First-principles data

Calculations on CsNbWO6 in #46 with r2SCAN meta-GGA yield a density of 5.91 g/cm³, an energy above competing phases of -31 meV/atom and a cohesive energy of 6.20 eV/atom. Calculations on CuCrO4 in #2 (temperature: 300) with Boltzmann equation in PET-OMat, on a structure that the potential relaxed and DFT didn't (remark: without scattering by spins) yield a mean lattice thermal conductivity at 300 K by the Boltzmann equation in a learned potential of 2.58 W/(m K), a lattice thermal conductivity in its best direction at 300 K by the Boltzmann equation in a learned potential of 3.76 W/(m K), a lattice thermal conductivity in its worst direction at 300 K by the Boltzmann equation in a learned potential of 1.02 W/(m K), a ratio of the best direction's lattice thermal conductivity to the worst's at 300 K by the Boltzmann equation in a learned potential of 3.68, a mean lattice thermal conductivity with one isotope of each element at 300 K by the Boltzmann equation in a learned potential of 2.59 W/(m K) and a lattice thermal conductivity along a at 300 K by the Boltzmann equation in a learned potential of 1.76 W/(m K). With r2SCAN meta-GGA, we obtain for SmTaN2 in #62 a formation energy of -1.56 eV per atom. With BSE on r2SCAN, we obtain for IrSbS in #29 a linear dichroism of the S K edge of 0.06 Mb and a depth of the S K edge's first peak under the conduction band by the Bethe-Salpeter equation of -0.6 eV. In experiments on SiS2 (Ibam), the formation enthalpy is -0.88 eV/atom (298 K, thermochemical tables). With HSE06+D3, we obtain for orthorhombic SiS2 in Ibam a formation energy of -0.74 eV per atom. With r2SCAN meta-GGA, we obtain for MnOsGe in #12 a volume of 14.0 Å³ per atom. With PET-OMATPES, in a cluster expansion on structures that the potential relaxed and DFT didn't, we obtain for FeZn2 in #63 a disordering temperature by a learned potential's cluster expansion of 830 K, a temperature of full disorder by a learned potential's cluster expansion of 850 K, a share of antisites at 1000 K by a learned potential's cluster expansion of 66.7 % and an ordering energy by a learned potential's cluster expansion of 48 meV per atom. Calculations on Ti2GaC MAX phase in #194 with r2SCAN meta-GGA yield a width of the hyperbolic range of photon energy of 0.00 eV, a chroma C* of 3, a lightness L* of 76, a redness a* of -1, a yellowness b* of 3 and a least plasma energy over polarisations of 1.95 eV.